formula, symmetry, system, experiment, functional, remark, result
Li, Fm-3m, -, -, WC, -, density of states within about 0.4 eV of the Fermi level 0.473 states/eV per atom
Fe2Co3Ni3, P4mm, -, -, MACE-MPA-0 (machine-learned potential), -, volume 11.2 Å³ per atom
SiO2, P6322, -, "SiO2 (P3121): formation enthalpy -910.9 kJ/mol (298 K, Kubaschewski thermochemical tables)", PBEsol+D3(BJ), -, formation energy -2.70 eV per atom
TaHfS3Te, P3m1, at 0.5 GPa, -, r²SCAN+D3(BJ), -, lattice constant a 3.546 Å; lattice constant c 12.38 Å; density 7.184 g/cm³; mean distance to the nearest neighbour 2.552 Å; mean distance from the Ta site to its 6 nearest neighbours 2.501 Å
AuCu5Cl6, R3, -, -, PBEsol+D3, doubtful: it includes the strain energy of another functional's geometry, formation energy -0.29 eV per atom
Si3GeSn2, Cm, -, -, DFT (PBEsol), -, formation energy 0.11 eV per atom
Pb2ZrTiO6, P4/mmm, -, -, DFT (PBE), -, formation energy -2.33 eV per atom
Cd2SeTe, R3m, "+3% biaxial strain in the (0001) plane, other dimensions held", -, HSEsol, -, computed smallest direct gap 0.927 eV